Calculated properties

Calculations on substitutional Sb on the Te site (Sb_{Te}) in trigonal HgTe (space group P3221) (1-in-12 doping, with +2.25% equibiaxial strain parallel to (0001)) with r2SCAN yield a substitution energy of 0.92 eV. Calculations on a (11-20)-oriented w-InN surface (7.1-Å-thick slab) with PBEsol yield a specific surface energy of 1.44 J/m². With PBEsol, we obtain for a (100)-oriented tetragonal ordered Ge0.5SiSn0.5C surface (space group I-4m2) (3.5-Å-thick slab) an E_vac − E_VBM of 3.83 eV. With BLYP, we obtain for the (11-20) surface of NaScSTe (space group R3m) (6.0 Å film) an E_vac − E_VBM of 4.46 eV. Calculations on orthorhombic ordered Sn0.5Ge0.5O2 (space group F222) with PBEsol yield a mean atomic volume of 12.2 Å3/atom. With LDA, we obtain for monoclinic Ga4In2AsP5 (space group Cm) (remark: doubtful: it includes the strain energy of another functional's geometry) a ΔH_mix relative to InGa2P3 (Cm) and InGa2As3 (Cm) of 4.329 meV atom⁻¹. With r2SCAN, we obtain for orthorhombic Ni4Pd2Pt3Fe3 (space group Pmm2) a D(E) averaged from about 0.4 eV below to about 0.4 eV above EF of 0.689 states/eV per atom, a spin polarization ratio near the Fermi energy of -49.34 % and a maximum site-projected spin moment of 3.443 μ_B. With rev-vdW-DF2, we obtain for a neutral Se-on-Pt antisite in TaPtSe4 (space group P-3m1) (24-atom cell) an average outward displacement of the defect's nearest neighbors of 0.125 Å and a maximum atomic displacement in the host lattice of 0.127 Å. With PBE+D3, we obtain for substitutional Se on the Sb site (Se_{Sb}) (site 1 of 3) in trigonal BiSbTe2 (space group P3m1) (1-in-9 replacement) (remark: doubtful) a substitution energy of -0.04 eV. Calculations on a (100)-oriented orthorhombic Cd2PbS3 surface (space group Imm2) (6.3-Å-thick slab) with PBE (remark: doubtful: it includes the strain energy of another functional's geometry) yield a specific surface energy of 0.23 J/m². With PET-MAD-S 1.6 (machine-learned potential), we obtain for a (010)-oriented beta-ZrSi surface (space group Cmcm) (9.9-Å-thick slab) a specific surface energy of 2.02 J/m². Calculations on Cs2TiBrCl5 (space group I4mm) with LDA (remark: doubtful) yield an electron effective mass of 1.83 m_0. With PBEsol, we obtain for V substituting for Ti in alpha-Ti (space group P63/mmc) (1 in 36) a D(E) averaged from about 0.4 eV below to about 0.4 eV above EF of 1.241 states/eV per atom. Calculations on a (100)-oriented monoclinic Cu3Ni2 surface (space group C2/m) (3.6-Å-thick slab) with LDA (remark: doubtful: it includes the strain energy of another functional's geometry) yield a specific surface energy of 2.40 J/m². Calculations on substitutional As on the Ge site (As_{Ge}) in trigonal CGeSi6 (space group P3m1) (1-in-4 replacement) with PBE yield a D(E) averaged from about 0.4 eV below to about 0.4 eV above EF of 0.136 states/eV per atom. Calculations on a neutral Sc-on-Sr antisite (Sc_{Sr}) in tetragonal HfSc2SrGe2 (space group I4mm) (30-atom supercell) with r2SCAN (remark: doubtful: the average over energy may be far from the value at the Fermi level itself, and can even change the other way) yield a D(E) averaged from about 0.4 eV below to about 0.4 eV above EF of 0.918 states/eV per atom. With PBEsol, we obtain for the (001) surface of TiAl2 (space group I41/amd) (6.0 Å film) a ⟨dNN⟩ of 2.722 Å, a height difference between the highest and lowest nuclei in the film of 4.184 Å and a shortest interatomic distance of 2.686 Å. With r2SCAN, we obtain for a (110)-oriented chalcopyrite SnMgAs2 surface (space group I-42d) (10.8-Å-thick slab) an E_vac − E_VBM of 5.41 eV. Calculations on a (001)-oriented rutile VO2 surface (7.0-Å-thick slab) with PBEsol yield a specific surface energy of 1.44 J/m². Calculations on a neutral Al-on-Mg antisite in MgAl2S4 (space group Fd-3m) (28-atom cell) with PBE yield a computed largest gap near EF of 2.314 eV and a computed HOMO-LUMO gap of 0.000 eV. In the lab, undoped MgAl2S4 (Pnma) shows a band gap of 4.14 eV (single crystal, 300 K, optical energy gap). Calculations on trigonal In2AlB3N6 (space group P31m) with LDA (remark: doubtful: the cell and its end members may not have kept one structure) yield a ΔH_mix relative to AlBN2 (P3m1) and InBN2 (P3m1) of 11.91 meV atom⁻¹. Calculations on monoclinic CrAlTi3N5 (space group Cm) with LDA (remark: doubtful: it includes the strain energy of another functional's geometry) yield a ΔEf of -1.99 eV per atom. With WC, we obtain for a (010)-oriented orthorhombic Sn8AuPd surface (space group C222) (5.9-Å-thick slab) a computed VBM–CBM gap of 0.00 eV. With PBEsol, we obtain for a (010)-oriented orthorhombic Na2KCl3 surface (space group Immm) (14.8-Å-thick slab) a specific surface energy of 0.13 J/m². With SCAN, we obtain for a (100) film of LaGaO3 (about 8 Å thick, with Se for the outermost O) an E_vac − E_VBM of 6.17 eV. With WC, we obtain for tetragonal ordered Ba0.5Sr0.5TaNO2 (space group I-42m) (remark: doubtful: it includes the strain energy of another functional's geometry) a ΔEf of -2.41 eV per atom. With PBE, we obtain for orthorhombic Ti4CS (space group F222) a D(E) averaged from about 0.4 eV below to about 0.4 eV above EF of 0.710 states/eV per atom. Calculations on a two-dimensional (2D) nanosheet of HfSe2 (biaxial strain ε∥ = -0.8%) with r2SCAN+rVV10 yield a conduction band minimum below the vacuum level of 5.00 eV. With SevenNet-0 (machine-learned potential), we obtain for SrBaPbF6 (space group P3m1) a GH of 26.29 GPa, an aggregate Young's modulus Y (VRH) of 69.15 GPa, a largest normal-mode wavenumber at the simulation cell's Brillouin-zone center of 316.0 cm-1, a ΔH_mix relative to SrBa2F6 (P-3m1) and SrPb2F6 (P-3m1) of 2.793 meV atom⁻¹, a Poisson's ratio (Voigt–Reuss–Hill average) of 0.315 and a longitudinal wave velocity of the polycrystalline aggregate of 4.225 km/s. With PBEsol+D3, we obtain for trigonal SnO2 (space group P3221) (remark: doubtful: it includes the strain energy of another functional's geometry) a ΔEf of -1.41 eV per atom. Experiment gives SnO2 (P42/mnm) a formation enthalpy of -579 kJ/mol (298 K). With HSE06@PBE, we obtain for a (001)-oriented rock-salt CaSe surface (space group Fm-3m) (8.8-Å-thick slab) a computed VBM–CBM gap of 3.34 eV. As measured, bulk CaSe (Fm-3m) has a band gap of 3.85 eV. Calculations on trigonal Si6Sn3Ge2C (space group P3) with PW91 (remark: doubtful: it includes the strain energy of another functional's geometry) yield a ΔEf of 0.21 eV per atom.